compound, method, result, experiment
rutile-type ferrous fluoride, HSE06, cell parameter a 4.721 angstrom; lattice parameter c 3.313 angstrom, "a = 4.696, c = 3.308 Å (experiment column)"
tellurium-I, PBE+D3, cell parameter a 4.312 angstrom; lattice parameter c 5.971 angstrom, "a = 4.457, c = 5.929 Å (trigonal, 300 K)"
cubic trihafnium tetranitride, revTPSS, cell parameter a 6.679 angstrom, a = 6.701 Å (Th3P4 type)
Pt (platinum), PBEsol, cell parameter a 3.918 angstrom, a = 3.914 Å (fcc)